First-principles data

Formula, Symmetry, Case, Theory, Remark, Result, measured
ScInGa2Se6, No. 164, -, PBEsol, -, N(E) within ~0.4 eV of E_F 0.322 states/eV per atom, -
SnGeCSi5, No. 8, -, GFN1-xTB (tight binding), -, N(E) within ~0.4 eV of E_F 0.169 states/eV per atom; frequency of the highest optical mode at Γ in the computed cell 633.5 cm-1, -
TaTi2C2Si, No. 187, -, vdW-DF-cx, -, N(E) within ~0.4 eV of E_F 0.365 states/eV per atom, -
W2MoSi6, No. 69, "substitutional chromium on the tungsten site (Cr_W), 1 out of 6", LDA, -, N(E) within ~0.4 eV of E_F 0.150 states/eV per atom, -
Ni, Fm-3m, -, PW91, -, N(E) within ~0.4 eV of E_F 1.543 states/eV per atom; degree of spin polarisation around E_F -67.34 %; largest local spin magnetic moment μ_spin 0.678 μ_B, "ordered moment 0.62 μB (for Ni, neutron scattering)"
Zr6NiTe2, No. 189, "substitutional hafnium on the zirconium site (Hf_Zr) (14-fold site), x_Hf = 16.7%", r2SCAN, -, N(E) within ~0.4 eV of E_F 0.602 states/eV per atom, -
NbMoS4, P-3m1, -, GFN1-xTB (tight binding), -, N(E) within ~0.4 eV of E_F 0.462 states/eV per atom, -
CsErSe4, P4/nbm, -, r2SCAN, not the ground state, N(E) within ~0.4 eV of E_F 0.221 states/eV per atom; degree of spin polarisation around E_F -65.21 %; largest local spin magnetic moment μ_spin 2.893 μ_B, -
Mo2PAs3, Cm, "Sn substituting for P, 1 in 6", PBEsol, -, N(E) within ~0.4 eV of E_F 0.360 states/eV per atom, -
CuAl2-type Ta2Ni, I4/mcm, -, PBE, -, N(E) within ~0.4 eV of E_F 0.907 states/eV per atom, -
MoN, No. 194, "neutral vacant molybdenum site (Va_Mo) (site 1 of 2), 32 atoms per supercell", PBE, -, N(E) within ~0.4 eV of E_F 0.398 states/eV per atom, -
HfWN, No. 157, "substitutional carbon on the nitrogen site (C_N) (site 1 of 2), x_C = 16.7%", r2SCAN, -, N(E) within ~0.4 eV of E_F 0.280 states/eV per atom, -
β′-AuZn, -, -, SCAN, -, N(E) within ~0.4 eV of E_F 0.226 states/eV per atom, -
La2AuAgSb4, No. 115, "substitutional copper on the silver site (Cu_Ag), 1 out of 4", r2SCAN, -, N(E) within ~0.4 eV of E_F 0.257 states/eV per atom, -
alpha-Zr, No. 194, -, PBEsol, -, N(E) within ~0.4 eV of E_F 1.170 states/eV per atom, -
Ti2CN, No. 166, -, TPSS, -, N(E) within ~0.4 eV of E_F 0.333 states/eV per atom, -